formula	symmetry	system	expt.	method	remark	result
L10 NiFe (110) surface	P4/mmm	14.0 Å film	-	PBEsol	-	DOS within ~0.2 eV of E_F 0.843 states/eV per atom; spin polarization near the Fermi level -41.81 %; largest local spin magnetic moment μ_spin 2.887 μB
ordered NbAs₀.₅P₀.₅ (010) surface	Imm2	15.3 Å film	-	r2SCAN	-	surface formation energy 2.63 J/m2
tin zinc selenide SnZnSe₂	R3m	2D sheet, 2 layers	-	revPBE+D3(BJ)	doubtful	electron affinity (EA) 3.85 eV
Ti-Mo-Al compound Ti₃MoAl₈	Imm2	Al-site Ga (site 5 of 8), 6.25% Ga	-	LDA	doubtful: the cells may differ in a second way, such as a distortion that only some of them made, so their differences needn't come from the stated change	DOS within ~0.4 eV of E_F 0.539 states/eV per atom
cadmium telluride (CdTe)	-	(110)-oriented slab, about 12 Å thick, with S for the outermost Te	-	HSE06@PBE	-	calculated min. direct gap 1.404 eV
Sr-Hg compound SrHg	Pm3̄m	-	a = 3.922 Å (cubic)	r2SCAN	-	unit-cell edge length a 3.966 Å
In2Ga4PSb5	Pm	neutral P-on-Ga antisite (site 4 of 4), 24-atom cell, from the pure elements	-	PET-OMat-S (machine-learned potential)	-	E_f 1.58 eV
rubidium lutetium sulfide RbLuS₂	R3̄m	neutral Rb self-interstitial, 28-atom cell, from the pure elements	-	r2SCAN+rVV10	doubtful: it includes the strain energy of another functional's geometry	E_f 3.05 eV
CuCrAsBr	R3m	-	-	PET-OMat-S (machine-learned potential)	-	enthalpy of formation -0.02 eV per atom
TaNbWP3	P3m1	V substituting for Ta, 1 in 4	-	SevenNet-0 (machine-learned potential)	-	substitution energy E_sub 0.30 eV
tungsten molybdenum silicide W₂MoSi₆	C222	(001) surface, 13.3 Å film	-	SevenNet-l3i5 (machine-learned potential)	-	surface formation energy 1.36 J/m2
gallium aluminum antimonide GaAl₅Sb₆	Pm	neutral vacancy on the Sb sublattice (site 6 of 6), 24-atom cell, from the pure elements	-	PBEsol	-	E_f 3.21 eV
LuScNi2Sb2	R3m	neutral Lu vacancy, 24-atom cell	-	r2SCAN	-	mean outward displacement of first-shell atoms from the defect site -0.018 Å; maximum host-atom displacement 0.065 Å
ordered SnS₀.₅Se₁.₅	Pm	2D sheet, 1 layer	-	PBE+D3(BJ)	doubtful	IP 6.10 eV
Ga₂InAsSb₂	I4̄m2	-	-	PBEsol	-	unit-cell edge length a 5.506 Å; unit-cell parameter c 9.052 Å; ρ 6.930 g/cm3; average nearest-neighbor distance 2.852 Å; shortest nearest-neighbor distance 2.851 Å
HfTiO4	I-4m2	(100) surface, 3.9 Å film	-	r2SCAN	-	average nearest-neighbor distance 1.894 Å; vertical distance between the film's topmost and bottommost nuclei 3.259 Å; shortest nearest-neighbor distance 1.786 Å
vacancy-ordered double perovskite cesium hexachlorotellurate	Fm3̄m	Cs-site Tl, 1 in 8	undoped Cs2TeCl6 (Fm-3m): optical gap = 3.15 eV (powder, 300 K, UV-vis absorption)	PBE+D3	-	calculated widest band gap in the vicinity of the Fermi level 2.645 eV; calculated E_gap (HOMO-LUMO) 2.645 eV
ordered Si₀.₅Ge₀.₅	R3m	Ge-site As (site 3 of 5), 1 in 20	-	PBEsol	-	substitution energy E_sub 0.41 eV
W-Cr compound W₆Cr₇	R3̄m	-	-	PET-OMat-S (machine-learned potential)	-	enthalpy of formation 0.07 eV per atom
B20 RuGe	P213	(001) surface, 4.8 Å film	-	PBEsol	doubtful: the cells may differ in a second way, such as a distortion that only some of them made, so their differences needn't come from the stated change	WF 4.80 eV
potassium yttrium sulfide KYS₂	R3̄m	(112̄0) surface, 8.1 Å film	-	PET-OMat-S (machine-learned potential)	-	surface formation energy 0.61 J/m2
indium gallium selenide In₂GaSe₃	Cm	-	-	PBE+D3(BJ)	-	average interlayer distance d 8.194 Å
lithium gallium telluride (LiGaTe₂)	P4̄m2	-	LiGaTe2 (chalcopyrite, I-42d): band gap = 2.31 eV	PBEsol	-	calculated band gap 0.69 eV
InGaP2	P3m1	-	Ga0.5In0.5P (alloy, F-43m): band gap = 1.85 eV (direct)	HSE06@PBE	-	calculated min. direct gap 1.183 eV